With PBEsol, we obtain for In2GaAlS6 [R3] (R3 order with 88% unlike pairs) a V/N of 20 Å³ per atom.
With SevenNet-0 (machine-learned potential), we obtain for chromous chloride (CrCl2) [Pnn2] a V/N of 25 Å³ per atom. Experiment gives CrCl2 (Pnnm) a volume of 23.00 Å³/atom (diffraction).